First-principles data

BaCaSn(001) slab (Pnma), 4.8 Å thick / DFT (r2SCAN) / electron affinity χ: 1.6 eV
CuCNSe (R3m) / hybrid DFT (HSE06) / theoretical bandgap: 3.1 eV
alpha-TiPt(110) slab, 5.9 Å thick / hybrid DFT (HSE06) / electronic density of states near the Fermi level (within about 0.2 eV): 0.545 states/eV per atom
Hf2GaN (R-3m), Zr substituting for Hf, 1 in 14 / r2SCAN+rVV10+SOC (remark: doubtful: it includes the strain energy of another functional's geometry) / ΔE_sub: -0.2 eV
titanium sesquioxide, (11-20) surface slab, thickness ≈ 8 Å, S substituted for the outermost O / DFT (r2SCAN) / electronic density of states near the Fermi level (within about 0.2 eV): 0.396 states/eV per atom
Y2Pt4GeSi3 (P-4m2), neutral point defect V_Si (4-fold site), 30 atoms/cell / SCAN+rVV10 / electronic density of states near the Fermi level (within about 0.4 eV): 0.451 states/eV per atom
TaTe2Br2 (C2/m) / OFR2 (remark: doubtful: it includes the strain energy of another functional's geometry) / formation energy: -0.7 eV per atom
HfTiGe(001) slab (I4/mmm), 7.4 Å thick / WC (remark: doubtful: it includes the strain energy of another functional's geometry) / specific surface energy: 2.0 J m-2
AgSe2TaO7 (Cmcm) / r2SCAN+D3(BJ) / average volume per atom: 14 Å³ per atom; vs lab value: volume = 13.96 Å³/atom (293 K, diffraction)
NaLa2FeO6 (R-3), point defect Co_Fe, 1 in every 4 substituted / DFT (r2SCAN) / net magnetic moment of the simulation cell (spin only): 11 μ_B / largest single-site spin moment (m_max): 2.487 μ_B
Mn3TeO8 (P2), neutral point defect Li_i, 24 atoms/cell / hybrid DFT (HSE06) / electronic density of states near the Fermi level (within about 0.4 eV): 0.052 states/eV per atom / spin polarization P close to the Fermi level: 100 % / net magnetic moment of the simulation cell (spin only): 23 μ_B / largest single-site spin moment (m_max): 3.557 μ_B
Co2AgCu2Al5 (Cm), (010) surface, 4.0 Å film / hybrid DFT (HSE06) / theoretical bandgap: 0.0 eV
Sc2Cu2In(100) slab (P4/mbm), 7.1 Å thick / hybrid DFT (HSE06) / theoretical bandgap: 0.0 eV
FePt2 (I4/mmm) / PBEsol+SOC / electronic density of states near the Fermi level (within about 0.2 eV): 0.792 states/eV per atom / largest single-site spin moment (m_max): 2.876 μ_B / magnitude of the largest atomic orbital magnetic moment: 0.058 μ_B
fluorite-type samarium dihydride(110) slab, 9.6 Å thick / DFT (PBEsol) / electronic density of states near the Fermi level (within about 0.2 eV): 2.828 states/eV per atom / spin polarization P close to the Fermi level: 96.15 % / largest single-site spin moment (m_max): 5.375 μ_B
InGa5Al2N8 (Cm), point defect O_N (site 1 of 8), 1 in every 16 substituted / hybrid DFT (HSE06) / theoretical largest energy gap near the Fermi level: 2.146 eV / theoretical E_gap (HOMO-LUMO): 0.000 eV
WMo2ReSe8 (Pm), 2D form, 3-layer / r2SCAN+D3(BJ)-ATM / work function: 3.9 eV
MgGaAlS3Te (P1) / hybrid DFT (HSE06) / B0: 40 GPa
Sn2HgBi2 (P-1), (100) surface, 8.8 Å film / SCAN+rVV10 (remark: doubtful: it includes the strain energy of another functional's geometry) / specific surface energy: 0.5 J m-2
hardystonite (Ca2ZnSi2O7), point defect Bi_Zn, 1 in every 4 substituted / DFT (r2SCAN) (remark: doubtful: two programs disagree under PBEsol) / largest single-site spin moment (m_max): 0.343 μ_B
Co15ReFe16 (Fm-3m) / DFT (PBEsol) / electronic density of states near the Fermi level (within about 0.4 eV): 0.954 states/eV per atom / spin polarization P close to the Fermi level: -52.79 % / largest single-site spin moment (m_max): 2.778 μ_B
Ba3Sn8Bi (P3m1) / DFT (PBEsol) / electronic density of states near the Fermi level (within about 0.4 eV): 0.497 states/eV per atom
BaSr2Cu3As3 (R32) / MS2 / electronic density of states near the Fermi level (within about 0.4 eV): 0.235 states/eV per atom
Mg2LaTaN4 (Pmn21), point defect As_N (site 1 of 3), 1 in every 16 substituted / DFT (r2SCAN) / theoretical largest energy gap near the Fermi level: 2.626 eV / theoretical E_gap (HOMO-LUMO): 2.626 eV
copper diphosphide(001) slab (P21/c), 10.3 Å thick / DFT (PBEsol) / work function: 5.3 eV
KCaBiI6 (P312), (11-20) surface, 15.8 Å film / DFT (r2SCAN) / electron affinity χ: 4.1 eV
Ag9Cu(101) slab (P4/mmm), 8.5 Å thick / hybrid DFT (HSE06) / work function: 4.0 eV
Sr2IrZn (R3m), La substituting for Sr (site 1 of 2), 1 in 14 / DFT (r2SCAN) / ΔE_sub: -0.5 eV
VMoSi (P-62m), (10-10) surface, 11.5 Å film / DFT (LDA) (remark: doubtful: it includes the strain energy of another functional's geometry) / specific surface energy: 3.0 J m-2
MgZnSeTe (R3m), As substituting for Se, 1 in 7 / hybrid DFT (HSE06) (remark: doubtful: it includes the strain energy of another functional's geometry) / ΔE_sub: 3.0 eV
In2PAs (Pmc21), point defect Sn_In (site 2 of 2), 1 in every 16 substituted / DFT (r2SCAN) / lattice parameter a: 4.261 Å / b lattice parameter: 7.395 Å / unit cell dimension c: 6.940 Å / mean dopant-site bond length (CN = 4): 2.623 Å / relative change in volume per atom: 1.031 %
Sr2AuZn4Sn3 (C222), point defect Cd_Zn (site 2 of 3), 1 in every 12 substituted / DFT (r2SCAN) / electronic density of states near the Fermi level (within about 0.4 eV): 0.310 states/eV per atom